Task: estimate the r²SCAN result for Ga5Al2P4Sb3 [R3m, rhombohedral] (+1.2% biaxial strain in the (10-10) plane).
Answer: V/N 24.4 A^3/atom

Q: What does GGA-PBEsol give for Fe7Ni [Pmmm, orthorhombic] (-2% biaxial strain in the (100) plane)?
A: The V/N is 10.8 A^3/atom.

Task: estimate the MS-PBEl result for Ca2ScTaO6 [Fm-3m, cubic].
Answer: V/N 13.2 A^3/atom

Measurements on KLuS2 (R-3m) find a volume of 24.61 Å³/atom (301 K, diffraction).
Task: estimate the GGA-PBEsol result for KLuS2 [R-3m].
Answer: V/N 23.9 A^3/atom

When SrRuO3 (Pnma) at ambient pressure is measured, the volume is 12.08 Å³/atom (diffraction).
Q: What does r²SCAN give for SRO [P6_3mc, hexagonal] (at 20 GPa)?
A: The V/N is 11.4 A^3/atom.

Task: estimate the r2SCAN+rVV10 result for ZrNi3Ge2Si2 [Pm, monoclinic].
Answer: V/N 14.1 A^3/atom

Task: estimate the r²SCAN result for CoNiSi [Pnma, orthorhombic] (at 5 GPa).
Answer: V/N 10.3 A^3/atom

Task: estimate the r²SCAN result for CrNbO3 [R-3c, rhombohedral].
Answer: V/N 11.6 A^3/atom

Task: estimate the MS-PBEl result for Ti2GaC MAX phase.
Answer: V/N 13.7 A^3/atom

Q: What does GGA-PBEsol give for MnAu9Ni2 [P4/mmm, tetragonal]?
A: The V/N is 15.7 A^3/atom.

Task: estimate the GGA-PBEsol result for Ge6Si5C3 [Cm, monoclinic].
Answer: V/N 16.6 A^3/atom

Task: estimate the r2SCAN+rVV10 result for Al2Se5 [C2/m, monoclinic] (at 1.5 GPa).
Answer: V/N 23.5 A^3/atom

Task: estimate the GGA-PBEsol result for cadmium tin arsenide [Ama2, orthorhombic] (-1.5% biaxial strain in the (001) plane).
Answer: V/N 27.8 A^3/atom

Task: estimate the GGA-PBEsol result for Mg2Hg3SeTe4 [Immm, orthorhombic].
Answer: V/N 25.8 A^3/atom

Task: estimate the GGA-PBEsol result for AgSnGe2Te4 [P2/m] (+1.5% uniaxial strain along [010]).
Answer: V/N 26.3 A^3/atom

Q: What does HSE give for Mo2CrMn [Fm-3m]?
A: The V/N is 13.2 A^3/atom.

In experiments on C10H8 (P21/c) at ambient pressure, the volume is 9.51 Å³/atom (293 K, diffraction).
Task: estimate the HSE06+D3(BJ) result for naphthalene (C10H8) (at 1.5 GPa) (remark: doubtful: the cell isn't fully relaxed).
Answer: V/N 8.3 A^3/atom

Task: estimate the r²SCAN result for ErTiSi [P4/nmm, tetragonal] (+1.6% biaxial strain in the (110) plane) (remark: doubtful).
Answer: V/N 21.0 A^3/atom

Task: estimate the GGA-PBEsol result for BaZnGa2Cd [I-4m2].
Answer: V/N 22.8 A^3/atom

Task: estimate the r2SCAN+rVV10 result for Nb4TiSe8Te2 [P3m1, trigonal].
Answer: V/N 23.1 A^3/atom

Experiment gives C4H4N2O3 (P-1) a volume of 9.08 Å³/atom (150 K, diffraction).
Task: estimate the CHGNet 0.3.0+D3(BJ) (machine-learned potential) result for C4H4N2O3 [P-1, triclinic].
Answer: V/N 8.7 A^3/atom

Q: What does PET-OMAD-S (machine-learned potential) give for ordered ZnP0.5Sb1.5 [Cmc2_1, orthorhombic]?
A: The V/N is 26.8 A^3/atom.

Q: What does r²SCAN give for Ga2PtNiN [P4/mmm, tetragonal] (at 10 GPa)?
A: The V/N is 12.0 A^3/atom.

Measurements on LuVO4 (I41/amd) find a volume of 12.80 Å³/atom (298 K, diffraction).
Task: estimate the r²SCAN result for scheelite-type lutetium orthovanadate [I4_1/a, tetragonal].
Answer: V/N 11.4 A^3/atom